| formula | symmetry | case | theory | remark | result | measured |
|---|---|---|---|---|---|---|
| orthorhombic PbBe3S3Se | Pmm2 | - | DFT-r2SCAN | - | theoretical smallest direct gap 1.351 eV | - |
| tetragonal CuAgAs2N4 | I-4 | - | DFT-HSE06 | - | theoretical smallest direct gap 1.605 eV | - |
| tetragonal rubidium niobium oxide (Rb3NbO4) | I-42m | ε_biax = +4.5% in the (100) plane | evGW0@r²SCAN | - | theoretical smallest direct gap 5.215 eV | - |
| C7H4BrNO | P21 | at 2 GPa | HSE06+D3 | - | theoretical smallest direct gap 3.559 eV | - |
| monoclinic Sn2GeZnS4 | Pm | - | GAM | - | theoretical smallest direct gap 1.003 eV | - |
| Rb2AuBr7 | I4/mmm | - | GW (G0W0@PBE) | - | theoretical smallest direct gap 2.862 eV | - |
| tetragonal SiGe4C3 | I-42m | (100) in-plane biaxial strain of +4.5%, no out-of-plane cell relaxation | SCAN+rVV10 | - | theoretical smallest direct gap 0.266 eV | - |
| tetragonal gallium aluminum antimonide (GaAl4Sb5) | I-4m2 | - | vdW-DF-C09 | - | theoretical smallest direct gap 0.963 eV | Al0.8Ga0.2Sb (alloy, F-43m): band gap = 1.49 eV (300 K, cast ingot, p-type 8.6e17 to 2.8e18 cm-3, optical) |
| hexagonal Ba3As2Sb | P-62m | ε_biax = -3.6% in the (10-10) plane | DFT-PBEsol | doubtful: the gap is so narrow that the bands may be crossed or inverted | theoretical smallest direct gap 0.405 eV | - |
| tetragonal LiBSe2 | I-42d | under uniaxial strain of -1% in the [001] direction | DD-r²SCANH | - | theoretical smallest direct gap 3.255 eV; median energy of the optical transitions 7.330 eV | - |
| orthorhombic Zn8SeTe7 | Pmm2 | strained +1.2% in shear between [100] and [001] | TPSSh | - | theoretical smallest direct gap 1.773 eV; median energy of the optical transitions 5.233 eV | - |
| tetragonal CHN | - | at 4 gigapascals | r²SCAN+D3(BJ) | - | theoretical smallest direct gap 6.134 eV | - |
| HfW2S8 | P-3m1 | - | HSE06+D3(BJ) | - | theoretical smallest direct gap 1.397 eV; hole mass (harmonic mean over directions) 0.689 m_e | - |
| tetragonal Ag4CuAuNb2Te8 | I-4m2 | at 3 gigapascals | DFT-HSE06 | - | theoretical smallest direct gap 1.810 eV | - |
| monoclinic copper niobium oxide (CuNbO3) | C2/m | under uniaxial strain of +1.5% in the [100] direction | DFT-r2SCAN | - | theoretical smallest direct gap 1.278 eV | unstrained CuNbO3 (C2/m): smallest direct gap = 2.09 eV (powder, diffuse reflectance) |
| monoclinic PbMgSn2SeS3 | Cm | - | DFT-PBEsol | - | theoretical smallest direct gap 0.777 eV | - |
| TiO2(B) | C2/m | under uniaxial strain of +1% in the [100] direction | TPSS | - | theoretical smallest direct gap 3.026 eV | unstrained TiO2 (anatase, I41/amd): smallest direct gap = 3.5 eV |
| CsCl-type SrSe | Pm-3m | - | DFT-HSE06 | - | theoretical smallest direct gap 2.181 eV; hole mass (harmonic mean over directions) 0.348 m_e | SrSe (NaCl structure, Fm-3m): smallest direct gap = 4.47 eV (2 K, at X) |
| monoclinic C8H7NO2 | P2_1 | at 0.5 gigapascals | r²SCAN+D3(BJ) | - | theoretical smallest direct gap 2.866 eV | - |
| orthorhombic cesium niobium oxide (Cs3NbO4) | Imm2 | - | Hartree-Fock | - | theoretical smallest direct gap 11.98 eV | - |
| tetragonal barium zirconium selenide (BaZrSe3) | I4/mcm | - | WC | - | theoretical smallest direct gap 0.734 eV | - |
| KScSSe | R3m | - | TASK | - | theoretical smallest direct gap 2.989 eV | - |
| triclinic C11H17NS3 | P1 | - | GW (G0W0@r²SCAN) | - | theoretical smallest direct gap 5.884 eV | - |
| cubic sodium silver aluminum fluoride (NaAg2AlF6) | Fm-3m | at 4.5 gigapascals | DD-r²SCANH | - | theoretical smallest direct gap 7.093 eV | - |
| tetragonal scandium yttrium nitride (Sc5YN6) | P4/mmm | - | PBEsol0 | - | theoretical smallest direct gap 1.540 eV | - |
| monoclinic potassium lead chloride (K2PbCl4) | C2/m | ε_biax = +1.6% in the (001) plane | r²SCANh | - | theoretical smallest direct gap 4.442 eV | - |
| Mo2S2SeTe | P3m1 | -3% biaxial strain in the (0001) plane | r²SCAN+D3(BJ) | - | theoretical smallest direct gap 1.347 eV | - |
| trigonal Be4Zn2Se5Te | P3m1 | ε_biax = -0.5% in the (0001) plane | evGW0@r²SCAN | - | theoretical smallest direct gap 3.422 eV | - |
| monoclinic Ag2CdGeSe3Te | Cm | under uniaxial strain of -0.5% in the [100] direction | DFT-HSE06 | - | theoretical smallest direct gap 0.768 eV; energy relative to the unstrained cell 0.126 meV/atom; uniaxial stress, positive in tension -0.250 GPa | - |
| Mg2Sn2P3Sb | C2 | - | DFT-HSE06 | - | theoretical smallest direct gap 1.512 eV | - |
| monoclinic C7H5AtO2 | P2_1 | - | r²SCAN+rVV10 | - | theoretical smallest direct gap 2.341 eV | - |
| rhombohedral Zr3Si4C7 | R3m | - | DFT-r2SCAN | - | theoretical smallest direct gap 1.128 eV | - |